Calculated properties

BaMg3La2 (P4/mmm), [110] axis strained by -4.5%, remaining dimensions unchanged by HSE => density of states N(E) averaged over approximately E_F ± 0.2 eV 0.798 states/eV per atom, strain energy E_s 14.13 meV per atom, uniaxial stress σ (positive in tension) -2.944 GPa
Pt2SSe2Te (P3m1) by rev-vdW-DF2 => density of states N(E) averaged over approximately E_F ± 0.2 eV 0.225 states/eV per atom
Au4GaAl3 (P4/mmm) by rev-vdW-DF2 => density of states N(E) averaged over approximately E_F ± 0.2 eV 0.354 states/eV per atom
FeRhCoSi (F-43m), +1% uniaxial strain along [001] by rev-vdW-DF2 => density of states N(E) averaged over approximately E_F ± 0.2 eV 1.424 states/eV per atom, Fermi velocity averaged over the Fermi surface 1.953 10⁵ m/s, spin polarization near the Fermi level -70.24 %, largest atomic spin magnetic moment 2.778 μB, strain energy E_s -0.865 meV per atom, uniaxial stress σ (positive in tension) -1.843 GPa
body-centered tetragonal In, [110] axis strained by +1.6%, remaining dimensions unchanged by optB86b-vdW => density of states N(E) averaged over approximately E_F ± 0.2 eV 0.439 states/eV per atom, Fermi velocity averaged over the Fermi surface 15.09 10⁵ m/s, polarization-averaged intraband plasma energy 10.09 eV, product of resistivity and electron mean free path, averaged over directions 7.649 10⁻¹⁶ Ω m² [experimental value: unstrained In (I4/mmm): plasma energy 10.9 eV (unrestricted Drude plus two-Lorentz fit)]
WPt2 (Cmcm) by MS2 => density of states N(E) averaged over approximately E_F ± 0.2 eV 0.419 states/eV per atom
CeCuGe (P63/mmc) by GGA-PBEsol (remark: doubtful) => density of states N(E) averaged over approximately E_F ± 0.2 eV 2.421 states/eV per atom
Ta3Co2In3 (P-62m) by HSE => density of states N(E) averaged over approximately E_F ± 0.2 eV 0.301 states/eV per atom, spin polarization near the Fermi level 37.56 %, largest atomic spin magnetic moment 1.534 μB
LiO (P42/mmc) by BLYP => density of states N(E) averaged over approximately E_F ± 0.2 eV 0.500 states/eV per atom, polarization-averaged intraband plasma energy 5.545 eV, unscreened plasma frequency along c 9.385 eV, product of resistivity and electron mean free path, averaged over directions 12.62 10⁻¹⁶ Ω m², (ρλ)_ab 43.47 10⁻¹⁶ Ω m², ρ × λ parallel to the c axis 5.215 10⁻¹⁶ Ω m²
BaSrGa4 (P6/mmm) by HSE12 => density of states N(E) averaged over approximately E_F ± 0.2 eV 0.404 states/eV per atom
TaNb5Ru2 (I4/mmm) by PBEsol+SOC => density of states N(E) averaged over approximately E_F ± 0.2 eV 0.624 states/eV per atom
AuAg4In3 (P-6m2) by GGA-PBEsol (remark: doubtful) => density of states N(E) averaged over approximately E_F ± 0.2 eV 0.343 states/eV per atom
MoB (I41/amd) by optB86b-vdW => density of states N(E) averaged over approximately E_F ± 0.2 eV 0.343 states/eV per atom
TaWMo4 (Cmmm), -2% biaxial strain in the (010) plane by GGA-PBEsol => density of states N(E) averaged over approximately E_F ± 0.2 eV 0.477 states/eV per atom, strain energy E_s 22.19 meV per atom, mean in-plane normal stress in the tension-positive convention -11.54 GPa
MgYPtGe2 (I-4m2) by HSE => density of states N(E) averaged over approximately E_F ± 0.2 eV 0.170 states/eV per atom, Voigt–Reuss–Hill shear modulus 57.60 GPa, VRH Young's modulus 146.3 GPa, C11 168.6 GPa, C12 67.13 GPa, C13 73.18 GPa
Gd2Ni2Si5Ge (Amm2) by PBEsol+SOC => density of states N(E) averaged over approximately E_F ± 0.2 eV 0.343 states/eV per atom, largest atomic spin magnetic moment 6.674 μB, largest orbital moment magnitude on any atom 0.116 μB
In3GaP4 (R-3m) by TASK => density of states N(E) averaged over approximately E_F ± 0.2 eV 0.463 states/eV per atom
Sc2GaC (P63/mmc) by rev-vdW-DF2 => density of states N(E) averaged over approximately E_F ± 0.2 eV 0.696 states/eV per atom
Si2GeSn (R3m), +0.8% biaxial strain in the (0001) plane by GGA-PBEsol => density of states N(E) averaged over approximately E_F ± 0.2 eV 0.071 states/eV per atom, strain energy E_s 1.226 meV per atom, mean in-plane normal stress in the tension-positive convention 1.134 GPa
Ca4GeAs (P4/mmm) by r²SCAN+D3(BJ) => density of states N(E) averaged over approximately E_F ± 0.2 eV 0.400 states/eV per atom
HfZrRu2Sb2 (P-4m2), uniaxial strain ∥ [110]: -1.2% by vdW-DF3-opt1 => density of states N(E) averaged over approximately E_F ± 0.2 eV 1.308 states/eV per atom, strain energy E_s 1.473 meV per atom, uniaxial stress σ (positive in tension) -1.865 GPa
BaAuIn3 (I4mm), (110) plane strained biaxially by +1% by GGA-PBEsol => density of states N(E) averaged over approximately E_F ± 0.2 eV 0.401 states/eV per atom, strain energy E_s 1.462 meV per atom, mean in-plane normal stress in the tension-positive convention 0.818 GPa
RuRh2Al3 (P4/mmm) by MS1 => density of states N(E) averaged over approximately E_F ± 0.2 eV 0.248 states/eV per atom
CaPd2Zn2 (I4/mmm) by OFR2 => density of states N(E) averaged over approximately E_F ± 0.2 eV 0.352 states/eV per atom
MgNi3Ag2 (P-3m1), on the lattice of MgPd3Ag2 by SCAN => density of states N(E) averaged over approximately E_F ± 0.2 eV 0.903 states/eV per atom
ScCu2Ga4 (R-3m) by LDA => density of states N(E) averaged over approximately E_F ± 0.2 eV 0.289 states/eV per atom
Ni3Sb (I4/mmm) by GGA-PBEsol => density of states N(E) averaged over approximately E_F ± 0.2 eV 0.751 states/eV per atom, Fermi velocity averaged over the Fermi surface 3.891 10⁵ m/s, Voigt–Reuss–Hill shear modulus 59.68 GPa, VRH Young's modulus 162.4 GPa, C11 262.6 GPa, C12 147.7 GPa
Zr3TaN (Pm-3m) by HSE => density of states N(E) averaged over approximately E_F ± 0.2 eV 0.471 states/eV per atom, Voigt–Reuss–Hill shear modulus 97.64 GPa, VRH Young's modulus 244.5 GPa, C11 268.3 GPa, C12 112.5 GPa, C44 113.6 GPa
LaAuGa2 (R-3m), (0001) plane strained biaxially by +1.5% by r²SCAN => density of states N(E) averaged over approximately E_F ± 0.2 eV 0.415 states/eV per atom, Fermi velocity averaged over the Fermi surface 6.148 10⁵ m/s, strain energy E_s 5.084 meV per atom, mean in-plane normal stress in the tension-positive convention 2.475 GPa
WRhCu2 (P4/mmm) by SCAN => density of states N(E) averaged over approximately E_F ± 0.2 eV 0.956 states/eV per atom, Fermi velocity averaged over the Fermi surface 3.327 10⁵ m/s
1T-TiSe2 (P-3m1) by LDA => density of states N(E) averaged over approximately E_F ± 0.2 eV 0.341 states/eV per atom, Fermi velocity averaged over the Fermi surface 4.464 10⁵ m/s
MgCuZnCdSe4 (I-4), pressure: 6 GPa by optB86b-vdW => density of states N(E) averaged over approximately E_F ± 0.2 eV 0.581 states/eV per atom